* monoclinic GaVO4(001) surface (C2/m), 6.2 Å film: HSE06 theoretical smallest valence-to-conduction band gap at the same k-point 3.900 eV
* hexagonal Y2NiAs2(11-20) surface (P63/mmc), 8.1 Å film: HSE03 theoretical smallest valence-to-conduction band gap at the same k-point 0.442 eV
* KAuI4 (P21/c), (001) surface, 6.8 Å film: PBEsol theoretical smallest valence-to-conduction band gap at the same k-point 0.608 eV
* rhombohedral CdAt2 (R-3m), freestanding sheet, 1 layer: HSE06+D3 theoretical smallest valence-to-conduction band gap at the same k-point 2.853 eV, directionally averaged hole effective mass (harmonic mean) 0.492 mₑ
* orthorhombic HPbOI(010) surface (Pnma), 8.3 Å film: HSE06 theoretical smallest valence-to-conduction band gap at the same k-point 3.728 eV
* rhombohedral AgAlSe2(11-20) surface (R-3m), 7.4 Å film: SCAN theoretical smallest valence-to-conduction band gap at the same k-point 2.547 eV [observed: bulk AgAlSe2 (I-42d): band gap 2.55 eV]
* monoclinic CaLa2HfO6(010) surface (P21/c), 6.0 Å film: HSE06 theoretical smallest valence-to-conduction band gap at the same k-point 4.456 eV
* ScSb5Se3Te6 (Cm), sheet, 2 layers: MS1 theoretical smallest valence-to-conduction band gap at the same k-point 0.613 eV
* tetragonal K2NaNbSe4 (I-42m): HSE06 theoretical smallest valence-to-conduction band gap at the same k-point 2.386 eV
* tetragonal BaBe2N2 (I4/mcm): TASK theoretical smallest valence-to-conduction band gap at the same k-point 2.346 eV
* Rb2TeCl6 (I4/m), (101) surface, 17.7 Å film: PBEsol theoretical smallest valence-to-conduction band gap at the same k-point 2.641 eV
* tetragonal CsRb4Br5 (I4/mmm): optB88-vdW theoretical smallest valence-to-conduction band gap at the same k-point 4.031 eV